DFT results

formula  space group  case  method  result  measured
Sr3Ga2As4  C2/c  +1.6% biaxial strain in the (100) plane  DFT-HSE06  calculated bandgap energy 1.35 eV  -
Ta₄SnC₂S  P6̄m2, no. 187  -  PET-MAD-S 1.6 (machine-learned potential)  lowest q = 0 optical phonon frequency ν_opt (minus sign if imaginary) 54.62 cm⁻¹  -
rock-salt SrO  Fm-3m  -  B3PW91  atomic volume 17.3 Å^3/atom  volume = 14.99 Å³/atom (diffraction)
Ag₃PrBi₂  P3̄m1, no. 164  -  PBEsol+SOC  calculated bandgap energy 0.00 eV  -